We ran GGA-PBEsol on HfTaCu2 (P-6m2, no. 187) and found that its formation energy is 0.26 eV per atom.

We ran GGA-PBEsol on SnSiO4 (I4_1/amd, no. 141) and found that its directionally averaged hole effective mass (harmonic mean) is 2.423 m0, its G_VRH is 90.26 GPa, its Young's modulus E in the Hill approximation is 236.3 GPa, its elastic stiffness constant C11 is 367.9 GPa and its elastic stiffness constant C12 is 66.67 GPa.

When AlBN2 (Pm, no. 6) (shear strain of +1.8% between the [010] and [100] directions) is calculated with GW (G₀W₀@PBE), the calculated VBM–CBM gap is 2.99 eV.

When HfTiC (R3m, no. 160) is calculated with GGA-PBEsol, the bulk modulus B_0 is 143 GPa.

We ran GGA-PBE on antifluorite lithium selenide (ε = +1.6% along [001], all other strain components zero) and found that its average electron effective mass is 0.38 m0.

When zuktamrurite (iron diphosphide) is calculated with PET-OMAD-S (machine-learned potential), the volume is 12.3 A^3/atom.

When BGaP2 (P-4m2, no. 115) is calculated with PBE+D3(BJ) (remark: without LO-TO splitting), the maximum zone-center phonon frequency (no LO-TO splitting) is 691 cm-1.

We ran PET-OMAD-S (machine-learned potential) on gallium phosphide and found that its volume is 20.1 A^3/atom. Experimentally, it has a volume of 20.24 Å³/atom (diffraction).

We ran GGA-PBE on AlB2-type LuB2 (P6/mmm) and found that its N(E) within ~0.4 eV of E_F is 0.286 states/eV per atom.

We ran WC on Ag (Fm-3m) (-0.75% biaxial strain in the (001) plane) (remark: doubtful) and found that its N(E) within ~0.2 eV of E_F is 0.263 states/eV per atom.

We ran r²SCAN on cubic lanthanum dihydride (at p = 10 GPa) and found that its N(E) within ~0.2 eV of E_F is 0.275 states/eV per atom, its average electron speed at the Fermi level is 5.752 10⁵ m/s, its Drude plasma energy ħω_p averaged over directions is 4.329 eV and its product of resistivity and electron mean free path, averaged over directions is 15.78 10⁻¹⁶ Ω m². In experiments on LaH2 (Fm-3m), the plasma energy is 3.88 eV (film, ellipsometry).

We ran SevenNet-l3i5 (machine-learned potential) on MgHgS2 (P-4m2) (remark: without LO-TO splitting) and found that its maximum zone-center phonon frequency (no LO-TO splitting) is 318 cm-1.